Computed values

HSE06@PBE run on InGaAl2O6 (space group Cm), -3% uniaxial strain along [100] finished: calculated lowest direct bandgap = 4.575 eV
SCAN run on BiPSe4 (space group Cm) finished: V/N = 31 Å3/atom
DFT-PBEsol run on BaSr2Ti3O9 (space group P-3m1, #164) finished: calculated lowest direct bandgap = 2.040 eV
DFT-PBEsol run on YNbO4 (space group P21/c), +2.4% biaxial strain in the (001) plane, other dimensions held finished: calculated lowest direct bandgap = 2.188 eV [observed: unstrained YNbO4 (C2/c): band gap = 4.1 eV]
PET-OMat-S (machine-learned potential) run on ordered Ga0.5Al0.5As0.5Sb0.5 (space group P3m1, #156), (0001) plane strained biaxially by -0.8% finished: softest optical mode frequency at q = 0 (negative if unstable) = 53.38 cm-1
PBE+D3(BJ) run on MgPbO2 (space group P4mm, #99) finished: volumetric mass density = 6.521 g/cm^3, average nearest-neighbor distance ⟨d_NN⟩ = 2.105 angstrom, lattice constant a = 3.998 angstrom, cell length c = 4.199 angstrom, average distance from the Pb site to its 4 nearest neighbors = 2.351 angstrom
PET-OMat-S (machine-learned potential) run on CoPd2Pt (space group P2/m) finished: bulk modulus K = 170 GPa
DFT-PBE run on BaS (space group P63/mmc), +2.4% uniaxial strain along [1-100] finished: V/N = 34 Å3/atom [observed: unstrained BaS (Fm-3m): volume = 32.58 Å³/atom (diffraction)]
rev-vdW-DF2 run on SnHfO3 (space group R-3, #148), (0001) plane strained biaxially by -1.5% finished: V/N = 17 Å3/atom
DFT-r2SCAN run on YGa2N3 (space group C2/c), on the lattice of YSc2N3 finished: average nearest-neighbor distance ⟨d_NN⟩ = 2.158 angstrom, average distance from the Ga site to its 6 nearest neighbors = 2.286 angstrom
HSE06@PBE run on InAlO3 (space group R32, #155), (0001) plane strained biaxially by -3% finished: calculated VBM–CBM gap = 4.6 eV
PBE0 run on ordered CdS0.5Se0.25Te0.25 (space group P3m1, #156) finished: calculated lowest direct bandgap = 1.310 eV
DFT-r2SCAN run on LiGaSiO4 (space group C2/m) finished: volumetric mass density = 4.256 g/cm^3, average nearest-neighbor distance ⟨d_NN⟩ = 1.731 angstrom, lattice constant a = 9.816 angstrom, lattice parameter b = 5.644 angstrom, cell length c = 4.754 angstrom, β (conventional cell) = 90.42 degrees
DFT-r2SCAN run on orthorhombic iron disulfide finished: V/N = 13 Å3/atom [observed: volume = 13.61 Å³/atom (diffraction)]
DFT-PBE run on SnS2 (space group Fd-3m), +0.75% biaxial strain in the (001) plane finished: electron effective mass = 0.46 m0
DFT-PBEsol run on ZrSi2O6 (space group C222, #21) finished: V/N = 17 Å3/atom
DFT (LDA) run on K2NbBiO6 (space group R3, #146) (remark: doubtful: it includes the strain energy of another functional's geometry) finished: heat of formation = -2.1 eV/atom
WC run on ordered Hf0.25Zr0.25Ti0.5Se2 (space group P422, #89) finished: calculated VBM–CBM gap = 0.0 eV
DFT-PBEsol run on Hg2MgSTe2 (space group Imm2, #44) (remark: without LO-TO splitting) finished: ω_max(Γ) = 323 cm-1
PBE+D3(BJ) run on demicheleite-(I) (bismuth sulfoiodide), -1.5% uniaxial deformation along [010] finished: static k value = 34
DFT-PBE run on Pb3Se2Te (space group C2/c, #15), (100)-plane biaxial strain: -2.4%, cell clamped out of plane finished: E_strain = 11.81 meV atom⁻¹, avg. in-plane stress (+ = tension) = -2.590 GPa
DFT-HSE06 run on Rb4TiPtBr12 (space group P-3m1, #164) finished: calculated lowest direct bandgap = 2.421 eV
r²SCAN+rVV10 run on C15 ZrMo2 (space group Fd-3m, #227), +1.6% uniaxial deformation along [110] finished: average DOS within approximately ±0.2 eV of the Fermi level = 0.515 states/eV per atom
DFT-PBE run on cubic zirconium carbide, +3% uniaxial deformation along [001] finished: V/N = 13 Å3/atom [observed: unstrained ZrC (Fm-3m): volume = 12.98 Å³/atom (298 K, diffraction)]
DFT (LDA) run on SrMnSi2 (space group I4/mmm, #139), under 4 GPa pressure finished: magnetization M = 0.5 μ_B/atom
PBEsol+D3(BJ) run on In2GaTe2Se (space group Immm), -1.5% uniaxial strain along [010] finished: average DOS within approximately ±0.2 eV of the Fermi level = 0.391 states/eV per atom
DFT-PBE run on breithauptite (nickel antimonide), initialized in the P63/mmc phase finished: average DOS within approximately ±0.2 eV of the Fermi level = 0.539 states/eV per atom, Fermi velocity averaged over the Fermi surface = 5.950 10⁵ m/s
DFT-PBE run on α-quartz germanium dioxide, (0001)-plane biaxial strain: +2.4%, cell clamped out of plane finished: E_strain = 4.084 meV atom⁻¹, avg. in-plane stress (+ = tension) = 1.852 GPa
HSE06@PBE run on ordered Ba0.5Sr0.5Hf0.5Zr0.5O3 (space group Pmmm, #47) finished: calculated VBM–CBM gap = 5.3 eV
DFT-PBEsol run on ordered Ga0.75Al0.25N (space group Pm, #6), (001)-plane biaxial strain: -2.25%, cell clamped out of plane finished: E_strain = 17.34 meV atom⁻¹, avg. in-plane stress (+ = tension) = -11.41 GPa
PET-OMat-S (machine-learned potential) run on FeCoPtNi (space group Pmmm, #47), +0.8% uniaxial deformation along [001] finished: V/N = 12 Å3/atom
DFT-PBEsol run on ordered Ba0.5Sr0.5TiO3 (space group Imm2, #44), (001) plane strained biaxially by -0.75% finished: E_strain = 1.679 meV atom⁻¹, avg. in-plane stress (+ = tension) = -2.913 GPa